DFT results

compound; space group; system; theory; remark; result; experiment
ilmenite CdSnO3; R-3; (11-20) surface, 11.0 Å film; GGA-PBE; doubtful: it includes the strain energy of another functional's geometry; surface energy per unit area 1.03 J/m²; -
WTaO4; No. 113; neutral oxygen monovacancy (next to 2 Ta and 1 W), calculated in a cell of 24 atoms; r²SCAN; -; density of states within about 0.4 eV of the Fermi energy 0.361 states/eV per atom; -
Zr3Co2Ni2Si5; Pmm2; Mn substituting for Co (next to 6 Si and 2 Zr), 25% Mn; r²SCAN; -; density of states within about 0.4 eV of the Fermi energy 0.344 states/eV per atom; -
PbSbAsO6; No. 149; -; LDA; -; harmonic average of the effective mass of holes over crystal directions 0.667 m0; -
InGa3O6; R3; -; GGA-PBEsol; -; ε_s 15.0; -
AuSn4; -; (001) slab, thickness t ≈ 10 Å; r²SCAN; -; density of states within about 0.2 eV of the Fermi energy 0.434 states/eV per atom; -
ScSbSTe2; No. 8; -; PBE+D3(BJ); -; volume per atom 27.3 Å³/atom; -
ordered LiMg0.5Zn0.5Ag2; No. 166; -; PET-OMAD-S (machine-learned potential); -; volume per atom 15.7 Å³/atom; -
WMo5; P2/m; -; GGA-PBEsol; -; theoretical bandgap energy 0.00 eV; -
γ''-iron mononitride(110) slab; -; slab thickness = 7.5 Å; PET-OMat-S (machine-learned potential); -; surface energy per unit area 1.36 J/m²; -
CoCuGaAs; No. 31; substitutional silicon on the gallium site, 1 in every 8 substituted; GGA-PBE; -; density of states within about 0.4 eV of the Fermi energy 0.451 states/eV per atom; -
4H-metallic silver(0001) slab; -; slab thickness = 16.4 Å; GGA-PBEsol; -; surface energy per unit area 1.02 J/m²; Ag (Fm-3m): mean surface energy 1.12 J/m² (polycrystal)
CaCl2-type CaBr2; Pnnm; -; GGA-PBEsol; -; volume per atom 32.0 Å³/atom; volume 32.74 Å³/atom (diffraction)
GeSb2Se2Te2; No. 160; two-dimensional crystal, 1 layer thick; rev-vdW-DF2; -; "mean nearest-neighbor separation 2.895 angstrom; vertical distance between the top and bottom atoms 10.77 angstrom; a-axis lattice constant 4.123 angstrom"; -
PbSnTe2; -; (110) film, about 10 Å thick ({100} on the underlying cubic axes), with Ge for the outermost Sn; HSE06@PBE; -; theoretical bandgap energy 0.64 eV; -
willemite-II trisilicon tetranitride; -; substitutional aluminum on the silicon site, doped with 8.33% aluminum; GGA-PBE; -; "theoretical widest gap in the density of states around E_F 3.898 eV; theoretical E_LUMO − E_HOMO 0.000 eV"; undoped Si3N4 (amorphous): band gap 5.0 eV (stoichiometric)
ordered Ga0.5Al0.5P0.75As0.25(010) slab; No. 8; slab thickness = 7.9 Å; PET-OMat-S (machine-learned potential); -; surface energy per unit area 0.76 J/m²; -
Zn4Se3S; P-43m; -; GGA-PBE; -; "mean high-frequency relative permittivity 6.994; orientationally averaged refractive index in the long-wavelength limit 2.645; optical birefringence (extraordinary minus ordinary) 0.000"; -
Sn3S2Se4; Cm; -; AM05; -; theoretical bandgap energy 0.77 eV; -
Mg2AgZn; Fm-3m; (110) surface, 7.0 Å film; GGA-PBE; -; density of states within about 0.2 eV of the Fermi energy 0.407 states/eV per atom; -
ZnTiO2Cl2; -; substitutional bromine on the chlorine site (next to 2 Ti) in a sheet, 1 in every 8 substituted; SCAN; -; "theoretical widest gap in the density of states around E_F 2.544 eV; theoretical E_LUMO − E_HOMO 2.544 eV"; -
Ge2CSi7; P1; -; GGA-PBE; -; volume per atom 18.5 Å³/atom; -
Ge3C; P-6m2; (11-20) surface, 9.0 Å film; GGA-PBE; doubtful: it includes the strain energy of another functional's geometry; surface energy per unit area -0.27 J/m²; -
lithium hydride(001) slab; No. 225; slab thickness = 4.0 Å; rSCAN; -; conduction band minimum below the vacuum level 1.74 eV; -